DFT-PBE run on Ga4AlAs5 (I-4m2) finished: bulk modulus B = 62 GPa
SevenNet-l3i5+D3(BJ) (machine-learned potential) run on ZnTlInO4 (R3m) finished: bulk modulus B = 129 GPa
SevenNet-0 (machine-learned potential) run on Hf2TiN2 (R3m, No. 160) finished: bulk modulus B = 171 GPa
DFT (LDA) run on HfSSe (P3m1, No. 156) finished: bulk modulus B = 45 GPa
DFT-PBE run on NiAg3 (Pm-3m, No. 221), using the PtAg3 cell parameters finished: bulk modulus B = 76 GPa
MEAM (force field) run on aluminum nitride (P6_3/mmc, No. 194) finished: bulk modulus B = 240 GPa [experimental value: AlN (P63mc): bulk modulus 211 GPa]
PBE+D3(BJ) run on germanium diselenide (P-3m1, No. 164) finished: bulk modulus B = 36 GPa
PET-OMAD-S (machine-learned potential) run on ordered AlP0.4As0.4Sb0.2 (R3m, No. 160) finished: bulk modulus B = 68 GPa
PET-MAD-S 1.6 (machine-learned potential) run on galena (lead(II) sulfide) finished: bulk modulus B = 56 GPa [experimental value: bulk modulus 62 GPa (298 K, adiabatic)]
MACE-MPA-0+D3(BJ) (machine-learned potential) run on ordered Na0.5Li0.5Ta0.5Nb0.5O3 (R3, No. 146) finished: bulk modulus B = 116 GPa
DFT-PBEsol run on rock-salt tin(II) sulfide finished: bulk modulus B = 61 GPa [experimental value: SnS (Pnma): bulk modulus 38.68 GPa (polycrystal, 97% dense, ultrasonic speeds)]
SevenNet-0 (machine-learned potential) run on Cd3Ga2O6 (R3m) finished: bulk modulus B = 117 GPa